Calculated properties

At the PBEsol level, GdPd [Cmcm, #63] (-0.5% uniaxial strain along [010]) shows a mean density of states in a window of roughly ±0.2 eV centred on E_F of 0.755 states/eV per atom, an average electron speed at the Fermi level of 4.314 10⁵ m/s, a spin polarization ratio near the Fermi energy of -12.21 %, a maximum local spin moment of 6.838 μ_B, an E(ε) − E(0) of 0.145 meV/atom and a uniaxial stress (tension positive) of -0.341 GPa.

According to PBE, ordered NiGe₀.₂₅Si₀.₇₅ [R3, #146] (-3.6% biaxial strain in the (0001) plane) has a calculated bandgap of 0.00 eV.

According to AM05, ordered ScIn₀.₅Ga₀.₅O₃ [R3, #146] (remark: doubtful: it includes the strain energy of another functional's geometry) has a formation energy of -2.57 eV/atom.

At the r2SCAN level, Si2GeSn [Pmm2] (+2% biaxial strain in the (001) plane) shows an E(ε) − E(0) of 7.757 meV/atom and an average in-plane normal stress (+ tensile, − compressive) of 2.499 GPa.

At the HSE06@PBE level, ordered Mg₀.₂₅Zn₀.₇₅Te [Pmm2, #25] shows a calculated bandgap of 2.09 eV. Measurements on Mg0.25Zn0.75Te (alloy, F-43m) find a band gap of 2.4 eV (UV-vis-NIR transmittance).

According to PBEsol, ordered In₀.₅Ga₀.₅P₀.₅Sb₀.₅ [R3m, #160] (+1.5% uniaxial strain along [11-20]) has an average volume per atom of 27.2 Å³ per atom.

At the PBE level, beta-SiC (at 6 GPa) shows an average volume per atom of 10.2 Å³ per atom. Experiment gives SiC (F-43m) at ambient pressure a volume of 10.35 Å³/atom (diffraction).

According to LDA+U, grattarolaite (Fe3PO7) [R3m] (-2.4% biaxial strain in the (0001) plane) (remark: not the ground state; doubtful) has a reciprocal of the direction-averaged inverse hole effective mass of 1.821 m₀.